DFT (LDA) run on tetragonal gallium aluminum arsenide GaAl2As3(100) slab in I-4m2, tetragonal, 4.0-Å-thick slab finished: EA = 3.82 eV
vdW-DF2 run on Mg2CdZn3O6 in R3 finished: polycrystalline transverse sound velocity = 2.924 km/s, Θ_D (elastic) = 408.7 K
DFT-PBEsol run on rutile-type silicon(IV) oxide(110) slab, 5.9-Å-thick slab finished: calculated electronic band gap = 4.16 eV [measured: bulk SiO2 (P42/mnm): optical gap = 8.75 eV (single crystal, 290 K, optical absorption threshold)]
DFT-r2SCAN run on 1T-TaS2 in P-3m1, sheet, 1 layer finished: DOS near E_F (about ±0.2 eV) = 0.467 states/eV per atom